Simulation summary

β-InGaO3, (100) face, 19.4 Å thick layer
functional: DFT-PBE
surface energy: 0.40 J/m²

Bh CoPt, (11-20) face, 9.4 Å thick layer
functional: DFT (LDA)
electronic DOS in a window of about ±0.2 eV centered on the Fermi energy: 1.386 states/eV per atom
near-E_F spin polarization: -66.30 %
maximum spin magnetic moment on a single atom: 1.910 Bohr magnetons

orthorhombic zirconium cobalt trihydride [Cmcm, orthorhombic], (100) face, 5.3 Å thick layer
functional: r²SCAN+rVV10
electronic DOS in a window of about ±0.2 eV centered on the Fermi energy: 0.210 states/eV per atom
near-E_F spin polarization: -9.59 %
maximum spin magnetic moment on a single atom: 1.249 Bohr magnetons

rucklidgeite (PbBi2Te4)
functional: DFT-HSE06
computed bandgap: 0.81 eV
experiment: band gap 0.23 eV (an indirect gap, at 17 K, by angle-resolved photoemission, on a single crystal)

rhombohedral Ti4CN3 [R-3m, rhombohedral], neutral V_Ti defect (next to 3 C and 3 N), 32-site supercell
functional: DFT (LDA)
electronic DOS in a window of about ±0.4 eV centered on the Fermi energy: 0.316 states/eV per atom

arsenic(III) selenide, 2D form
functional: HSE06@PBE
computed bandgap: 2.11 eV

cubic zirconium dodecaboride [Fm-3m, cubic], (001) face, 11.1 Å thick layer
functional: DFT-r2SCAN
remark: doubtful: it includes the strain energy of another functional's geometry
surface energy: 3.98 J/m²

hexagonal Ni2AsBi [P-6m2, hexagonal]
functional: DFT-PBEsol
electronic DOS in a window of about ±0.2 eV centered on the Fermi energy: 0.606 states/eV per atom
⟨v_F⟩: 5.603 10⁵ m/s
VRH shear modulus G: 34.70 GPa
E_VRH: 95.30 GPa
C11: 171.1 GPa
C12: 100.6 GPa

aluminium nitride, neutral V_Al defect in a sheet, 32-site supercell
functional: DFT (LDA)
net magnetic moment of the simulation cell (spin only): 3 Bohr magnetons
maximum spin magnetic moment on a single atom: 0.309 Bohr magnetons

rhombohedral ordered FeSi0.75Ge0.25 [R3, rhombohedral]
functional: DFT-r2SCAN
a: 6.277 Å
c: 7.754 Å

orthorhombic CdZn2O3 [Imm2, orthorhombic], (010) face, 10.2 Å thick layer
functional: DFT-PBE
surface energy: 0.82 J/m²

Tl2CdGeTe4 [I-42m], (100) surface, 4.2 Å film
functional: DFT-r2SCAN
surface energy: 0.23 J/m²